Computed values

- Mg₂Ga (space group P6̄2c): SevenNet-0 (machine-learned potential) formation enthalpy -0.13 eV/atom; vs measured: formation enthalpy = -35.1 kJ/mol (referred to solid Mg and solid Ga)
- CrPt (space group P4/mmm): PET-OMat-S (machine-learned potential) formation enthalpy -0.16 eV/atom
- CoNiAgAl₃ (space group I4/mmm): PBEsol electronic DOS in a window of about ±0.4 eV centered on the Fermi energy 0.487 states/eV per atom
- β-PbO (space group Pbcm): rev-vdW-DF2 me* 0.33 m_0
- CH8AsN3O4 (space group P21/c), at 4 GPa: r²SCAN+D3(BJ)-ATM average volume per atom 8.0 Å³ per atom; vs measured: CH8AsN3O4 (P21/c) at ambient pressure: volume = 9.58 Å³/atom (295 K, diffraction)
- ordered Cd₀.₈₇₅Hg₀.₁₂₅Se₀.₁₂₅Te₀.₈₇₅ (space group Pmm2): r2SCAN calculated Eg (direct) 0.684 eV
- Sc₅In₂N₇ (space group C2/m), ordered C2/m structure with 38% unlike-atom pairs: PET-OMAD-S (machine-learned potential) bulk modulus B 191 GPa
- HfTi₂S₆ (space group P3̄1m): GW (G₀W₀@r²SCAN) calculated band gap 1.20 eV